We ran PBEsol on GaNa₄ICl₄ (C2/m) and found that its mean electronic relative permittivity is 3.269 and its long-wavelength refractive index (mean over directions) is 1.808. We ran r2SCAN+D4 on BiMg₂AsO₆ (Cmcm) and found that its mean electronic relative permittivity is 3.452 and its long-wavelength refractive index (mean over directions) is 1.858. We ran PBEsol on Sc₂ZnGeN₄ (Pm) (remark: doubtful) and found that its mean electronic relative permittivity is 6.870 and its long-wavelength refractive index (mean over directions) is 2.621. When BeHgZnTe3 (Imm2) is calculated with PBEsol (remark: doubtful), the mean electronic relative permittivity is 10.32 and the long-wavelength refractive index (mean over directions) is 3.213. We ran PBEsol on BaCaBiF (P4/nmm) (remark: doubtful) and found that its mean electronic relative permittivity is 7.412 and its long-wavelength refractive index (mean over directions) is 2.723. We ran GAM on CsI₂ (C2/m) (under +6.75% shear between [010] and [100]) and found that its mean electronic relative permittivity is 4.298 and its long-wavelength refractive index (mean over directions) is 2.073. When Be₄Si₃CN₈ (C2) is calculated with PBEsol, the mean electronic relative permittivity is 4.602 and the long-wavelength refractive index (mean over directions) is 2.145. When AlHg₂LiSe₄ (I-4) (+3% biaxial strain parallel to (110), zero out-of-plane strain) is calculated with r2SCAN (remark: doubtful), the mean electronic relative permittivity is 7.028 and the long-wavelength refractive index (mean over directions) is 2.651. We ran N12 on ZrCaSi₂O₇ (C2) and found that its mean electronic relative permittivity is 3.252 and its long-wavelength refractive index (mean over directions) is 1.803. Measurements on it find a refractive index of 1.736 (gittinsite, at 589 nm). We ran PBEsol on SrLi₄N₂ (I4₁/amd) (remark: doubtful) and found that its mean electronic relative permittivity is 6.453, its mean lattice thermal conductivity at 300 K is 7.654 W/(m K), its lattice thermal conductivity across the c axis at 300 K is 9.932 W/(m K), its lattice thermal conductivity along the c axis at 300 K is 3.098 W/(m K), its mean lattice thermal conductivity at 300 K with a single isotope of each element is 7.869 W/(m K) and its long-wavelength refractive index (mean over directions) is 2.540. We ran BLYP on MgLi₂Br₃Cl (Amm2) and found that its mean electronic relative permittivity is 3.143 and its long-wavelength refractive index (mean over directions) is 1.773. When BeZnS2 (Cm) is calculated with r2SCAN+D3(BJ)-ATM, the mean electronic relative permittivity is 5.219 and the long-wavelength refractive index (mean over directions) is 2.284. We ran r2SCAN on Pd₂Ti₂GeSi (R3m) ((0001) in-plane biaxial strain of +1.2%) (remark: doubtful) and found that its mean electronic relative permittivity is 19.83 and its long-wavelength refractive index (mean over directions) is 4.453. When distrontium divanadate (Sr₂V₂O₇) (C2/m) is calculated with PBEsol, the mean electronic relative permittivity is 3.533 and the long-wavelength refractive index (mean over directions) is 1.880. We ran PBEsol on AuBa₂P (Fm-3m) ((111) in-plane biaxial strain of +0.75%) (remark: doubtful) and found that its mean electronic relative permittivity is 19.94 and its long-wavelength refractive index (mean over directions) is 4.466. We ran r2SCAN on CdGa2Se2Te2 (C2) and found that its mean electronic relative permittivity is 7.587 and its long-wavelength refractive index (mean over directions) is 2.754. When ilmenite-type ZnSnO3 (R-3) is calculated with r2SCAN, the mean electronic relative permittivity is 4.254, the long-wavelength refractive index (mean over directions) is 2.063 and the birefringence (extraordinary less ordinary index) is -0.071. We ran r2SCAN+D3(BJ)-ATM on germanium(IV) oxide (GeO₂) (C2/c) and found that its mean electronic relative permittivity is 2.969 and its long-wavelength refractive index (mean over directions) is 1.723. In experiments on GeO2 (P42/mnm), the electronic permittivity is 4.1 (in the basal plane). In experiments on GeO2 (amorphous), the refractive index is 1.607 (at 589 nm). We ran N12 on SrBaLi₂P₂ (P-3m1) (remark: doubtful) and found that its mean electronic relative permittivity is 8.888 and its long-wavelength refractive index (mean over directions) is 2.981. When Ca₂SiGeO₆ (Fm-3m) is calculated with r2SCAN, the mean electronic relative permittivity is 3.709, the long-wavelength refractive index (mean over directions) is 1.926 and the birefringence (extraordinary less ordinary index) is 0.000. When ZnPb₂S₃ (Cmcm) is calculated with PBEsol (remark: doubtful), the mean electronic relative permittivity is 14.28 and the long-wavelength refractive index (mean over directions) is 3.779. We ran PBEsol on BiAg₂NaCl₆ (R3) and found that its mean electronic relative permittivity is 4.152, its long-wavelength refractive index (mean over directions) is 2.038 and its birefringence (extraordinary less ordinary index) is -0.053. When AuNaHPS₄ (P1) is calculated with PBEsol, the mean electronic relative permittivity is 4.692 and the long-wavelength refractive index (mean over directions) is 2.166. We ran r2SCAN+D3(BJ)-ATM on NbRb₂SeBr₃F₂ (Fmm2) and found that its mean electronic relative permittivity is 3.115 and its long-wavelength refractive index (mean over directions) is 1.765.